[HSE06@PBE] (010)-oriented Rb₄PdPtC₄ surface (#12), film thickness 8.0 Å: theoretical band gap = 1.6 eV
[DFT (PBEsol)] Si2CGe (Pmn21), (100) surface, 8.4 Å film: electron affinity = 4.4 eV
[DFT (PBE)] (010)-oriented MgMnS₂ surface (#8), film thickness 3.6 Å (remark: not the ground state): E_surf = 0.3 J/m2
[MS2] GeSe, sheet: electron affinity = 3.3 eV
[DFT-LDA] VSnS₄ (#12), 2D form, thickness of 2 layers (remark: doubtful: the cells may differ in a second way, such as a distortion that only some of them made, so their differences needn't come from the stated change): work function = 6.2 eV
[rev-vdW-DF2] InAlTe₂ (#187): formation enthalpy = -0.3 eV atom⁻¹
[MACE-MPA-0 (machine-learned potential)] (110)-oriented thortveitite-type Mg₂As₂O₇ surface, film thickness 5.2 Å: E_surf = 0.6 J/m2
[DFT (PBEsol)] TiN (remark: doubtful: it includes the strain energy of another functional's geometry): formation enthalpy = -2.0 eV atom⁻¹ [measured: formation enthalpy -338.1 kJ/mol (298 K)]
[DFT (PBEsol)] (010)-oriented Pb₃Se₂Te surface (#15), film thickness 13.2 Å: electron affinity = 4.1 eV
[PET-MAD-S 1.6 (machine-learned potential)] SnSi₅C₆ (#156): K0 = 195 GPa
[DFT (PBEsol)] Ti₂CoAl₃ (#25), neutral vacancy on the Al sublattice (site 2 of 6), cell size N_atoms = 48: mean radial displacement of the defect's first coordination shell (positive outward) = -0.068 Å, maximum host-atom displacement = 0.466 Å
[r2SCAN meta-GGA] In₄PAs₃ (#160), S dopant on an As site (site 1 of 3), 1 of 12 replaced (remark: doubtful): energy of substitution = 0.1 eV
[SevenNet-l3i5 (machine-learned potential)] MnVN2 (R-3m): formation enthalpy = -0.7 eV atom⁻¹
[r2SCAN meta-GGA] SnS2, neutral S-on-Sn antisite in a sheet, 36-atom cell, Sn-rich (remark: doubtful: it includes the strain energy of another functional's geometry): formation energy E_f = 4.1 eV
[r2SCAN+rVV10] r-BN (R3m), sheet, 4 layers: theoretical band gap = 4.6 eV [measured: BN (R3m): optical gap 6.15 eV (film, 1 layer, 4 K, deep-UV reflectance contrast)]
[r2SCAN meta-GGA] CaMg₄Hf (#187): average DOS within approximately ±0.4 eV of the Fermi level = 0.877 states/eV per atom
[LAK] rutile GeO2 (P42/mnm): theoretical band gap = 2.8 eV [measured: band gap 4.68 eV (rutile)]
[r2SCAN meta-GGA] B3NP2 (Imm2), (100) surface, 7.5 Å film: mean nearest-neighbour (NN) spacing = 1.666 Å, extent of the slab's atomic coordinates along the surface normal = 6.419 Å, minimum distance between any two atoms = 1.448 Å
[MACE-MPA-0 (machine-learned potential)] YMn6Sn2Ge4 (P-6m2): G_Hill = 69.78 GPa, VRH-averaged elastic modulus E = 164.2 GPa, largest normal-mode wavenumber at the simulation cell's Brillouin-zone center = 282.0 cm^-1, ΔE_mix vs. P6/mmm YMn₆Sn₆ and P6/mmm YMn₆Ge₆ = 71.97 meV atom⁻¹, Poisson's ratio (Hill) = 0.176, longitudinal wave speed cL in a polycrystal = 4.848 km/s
[DFT (PBE)] (100)-oriented WMoN₂ surface (#44), film thickness 5.7 Å: E_surf = 1.8 J/m2
[DFT-LDA] (11-20)-oriented NbSi₂C₃ surface (#156), film thickness 9.4 Å: work function = 4.3 eV
[PBE+D3(BJ)] VOCl (Pmmn), sheet, 2 layers: mean nearest-neighbour (NN) spacing = 2.080 Å, geometric thickness (center to center of the outermost atoms) = 13.00 Å, mean layer spacing = 7.825 Å
[DFT (PBE)] MgNi₂In (#139): average DOS within approximately ±0.4 eV of the Fermi level = 0.586 states/eV per atom
[PBE+D3(BJ)] GaB₃N₃As (#8) (remark: doubtful: the gap is so narrow that the bands may be inverted): effective mass of electrons = 0.78 mₑ